DFT results

crystal, symmetry, theory, volume per atom [Å^3/atom], experimental value
MgZrIr₂, "Fm-3m, #225", r2SCAN meta-GGA, 16.3, -
NaLuF₄, "R-3m, #166", r2SCAN meta-GGA, 13.3, -
MnTc(BO₃)₂, "R-3, #148", r2SCAN+U, 9.8, -
Sr₂ZnReO₆, "I4/m, #87", DFT (PBE), 12.8, volume 12.46 Å³/atom (diffraction)
Mg₃Hf₃Os₂In₂, "P4/mmm, #123", r2SCAN meta-GGA, 20.5, -
Bi₄Ti₃O₁₂, "Fmm2, #42", r2SCAN+rVV10, 12.8, Bi4Ti3O12 (Fmmm): volume 12.97 Å³/atom (diffraction)
K₃BF₆, "Fm-3m, #225", r2SCAN0, 13.5, -
Na3VSe4, I-43m, DFT (PBE), 25.3, -
Ba₃PbHfO₆, "R-3c, #167", r2SCAN meta-GGA, 17.8, -
PdCl2, Imma, r2SCAN+rVV10, 22.0, PdCl2 (Pnnm): volume 23.33 Å³/atom (diffraction)
antifluorite Na₂Te, -, HSE06 hybrid DFT, 32.1, volume 32.60 Å³/atom (diffraction)
Rb₂LiAs₇, "R3, #146", HSEsol, 32.4, -
NaB₂F₇, "Cc, #9", DFT (PBE), 15.2, -
NaTiF4, Cmmm, r2SCAN meta-GGA, 13.1, NaTiF4 (Pbcn): volume 13.21 Å³/atom (diffraction)
Ca2AgBiS4, Cmmm, r2SCAN meta-GGA, 22.8, -
NaLaEuH₆, "P3, #143", r2SCAN meta-GGA, 13.4, -
InOCl, Pmmn, r2SCAN meta-GGA, 20.3, -
Ca₄Ir₇Ge₆, "Im-3m, #229", r2SCAN meta-GGA, 17.1, -
KMgPO4·H2O, Pmn21, r2SCAN+rVV10, 10.7, "volume 10.95 Å³/atom (224 K, diffraction)"
LuHfNbO6, P312, r2SCAN meta-GGA, 12.2, -
NiB, Cmcm, r2SCAN+rVV10, 7.8, volume 8.02 Å³/atom (diffraction)
Zn₂Sc₂(CN₂)₅, "P-1, #2", r2SCAN+D4, 11.9, -
NaMn7O12, Im-3, r2SCAN+U, 9.8, -
Ba3AsI3, P213, r2SCAN+rVV10, 38.7, -
IrTe6Br3, R-3c, r2SCAN+D4, 34.9, -
Hg₂AsI, "Pmma, #51", PBE+D3, 33.2, -
Li2SO4, I-42d, DFT (PBE), 11.0, Li2SO4 (P21/c): volume 11.70 Å³/atom (diffraction)
LiAgC₂, "P-6m2, #187", r2SCAN meta-GGA, 16.4, -
AgAuF₄, "I4/mcm, #140", DFT (PBE), 15.9, volume 15.12 Å³/atom (diffraction)
Ag₂Fe₃O₂F₇, "Ima2, #46", r2SCAN+U, 12.7, -
Sr₂FeSnO₆, "R-3, #148", r2SCAN+U, 12.4, -
PdIrF₇, "Imma, #74", DFT (PBE), 16.4, -